First-principles data

pyrite-type platinum dibismuthide (Pa-3) by SevenNet-l3i5 (machine-learned potential) -> volume 26.5 Å³ per atom [observed: volume = 25.08 Å³/atom (diffraction)]
Pt2Zn3 (P63/mmc) by r²SCAN -> formation energy -0.35 eV per atom
1T-SnSSe by rev-vdW-DF2 -> calculated smallest direct gap 0.694 eV
CoMnB2 (I-4m2) by GGA-PBEsol -> lattice constant a 2.918 Å, lattice constant c 14.65 Å, density 7.214 g/cm³, mean distance to the nearest neighbour 1.945 Å
manganese (Fm-3m), at 4 GPa by rSCAN (remark: doubtful) -> density of states within about 0.2 eV of the Fermi level 1.367 states/eV per atom, mean Fermi velocity 4.182 10⁵ m/s
CsRbZrF6 (P-3m1) by r²SCAN (remark: doubtful: the result may have an error that comes from the set-up or the analysis) -> mean electron effective mass 4.49 electron masses
palladium diantimonide (C2/c), -3.6% biaxial strain in the (001) plane, other dimensions held by GGA-PBEsol -> mean distance to the nearest neighbour 2.533 Å, shortest distance from Pd to its first shell of neighbours 2.533 Å, longest distance from Pd to its first shell of neighbours 2.536 Å
LiNbS3 (R3c), -3% biaxial strain in the (0001) plane by r²SCAN -> strain normal to the (0001) plane 2.309 %